evGW0@r²SCAN predicts that InGa3N4 (Pm) has a calculated E_g^dir of 2.299 eV. In experiments on In0.25Ga0.75N (alloy, wurtzite, P63mc), the band gap is 2.71 eV (film, spectroscopic ellipsometry). HSE12+SOC predicts that ordered GaP0.2As0.2Sb0.6 (#160) (remark: doubtful: the gap is so narrow that the bands may be crossed or inverted) has a calculated E_g^dir of 0.074 eV. r²SCAN predicts that Ga5AlP4As2 (#156) has a calculated E_g^dir of 1.320 eV. r²SCAN0 predicts that Zn3Be3Se5Te (#156) has a calculated E_g^dir of 3.677 eV. HISS gives In7P6Sb (#160) a calculated E_g^dir of 0.363 eV. HISS predicts that Ca4TeSF4 (#12) has a calculated E_g^dir of 3.439 eV. HSE gives K4HClBr2 (#10) (+0.75% (001) biaxial strain) a calculated E_g^dir of 5.003 eV. GGA-PBEsol predicts that Sr6SnO8 (Fm-3m) has a calculated E_g^dir of 2.566 eV. r²SCAN gives MgZnIn4O8 (F-43m) (-1.5% uniaxial strain along [111]) a calculated E_g^dir of 2.263 eV. GW (G0W0 from HSE06) gives Rb2AgRhH6 (P-3m1) a calculated E_g^dir of 4.599 eV. HSE gives CaZn2N2 (#164) a calculated E_g^dir of 1.850 eV. Experimentally, it has a band gap of 1.8 eV (trigonal P-3m1, powder, 300 K, diffuse reflectance). RS-DDH predicts that Na2ThP2 (#164) (+4.5% strain along the [0001] axis, no transverse cell relaxation) has a calculated E_g^dir of 2.311 eV. HSE predicts that Na2TlInCl4 (P2/m) has a calculated E_g^dir of 3.843 eV. AM05 predicts that Na2LuScSeS3 (#6) has a calculated E_g^dir of 1.591 eV. MGGAC gives In2STe2 (#44) a calculated E_g^dir of 2.196 eV. vdW-DF-cx gives ordered Sc2Se1.75S1.25 (#5) a calculated E_g^dir of 0.748 eV. HSE predicts that Mg2PbSiAs4 (#82) has a calculated E_g^dir of 1.290 eV. r²SCAN+rVV10 predicts that ordered Zn0.2Cd0.8S0.4Se0.6 (#160) (+2% (0001) biaxial strain) has a calculated E_g^dir of 1.053 eV. DD-RSH-CAM gives YTeBr (#59) a calculated E_g^dir of 2.672 eV. HSE predicts that ZnAlSbTe (#160) (+2% uniaxial strain parallel to [1-100]) has a calculated E_g^dir of 1.903 eV. r²SCAN gives Sn3HfO8 (#12) a calculated E_g^dir of 2.710 eV. HSE gives ScCd3AlO6 (R3m) a calculated E_g^dir of 2.269 eV. rev-vdW-DF2 gives epsilon-InSe (P-6m2) (-2% uniaxial strain along [0001]) (remark: doubtful: the gap is so narrow that the bands may be crossed or inverted) a calculated E_g^dir of 0.074 eV. In the lab, unstrained InSe (P-6m2) shows a band gap of 1.31 eV (4 K, near-band-edge photoluminescence peak). PBE0 predicts that beta-Si3N4 has a calculated E_g^dir of 6.807 eV. Experiment gives Si3N4 (cubic spinel, Fd-3m) a band gap of 4.8 eV (powder, soft X-ray absorption and emission spectroscopy). HSE06+D3 gives Hf2SnSe6 (#164) (+1% (0001) biaxial strain) a calculated E_g^dir of 1.866 eV, a strain-induced change in total energy of 2.130 meV atom⁻¹ and a mean in-plane stress σ_∥ (positive = tensile) of 1.344 GPa. HSE predicts that ordered Cd0.75Zn0.25S (#215) (at 6 GPa) has a calculated E_g^dir of 2.395 eV. DSH predicts that CdAu2F8 (#12) (with the lattice vectors of MgAu2F8) has a calculated E_g^dir of 6.147 eV. PBE0 predicts that CsLaSeTe (#160) has a calculated E_g^dir of 3.575 eV. HSE gives Ag2TeBr4I2 (#87) (with the lattice vectors of K2TeBr4I2) a calculated E_g^dir of 2.638 eV. GW (G0W0 from r²SCAN) predicts that Ga8NP7 (#115) has a calculated E_g^dir of 1.461 eV. HSE gives CaO2 (#63) a calculated E_g^dir of 5.051 eV. LC-ωPBE+SOC gives GeSiO3 (R-3) a calculated E_g^dir of 10.30 eV.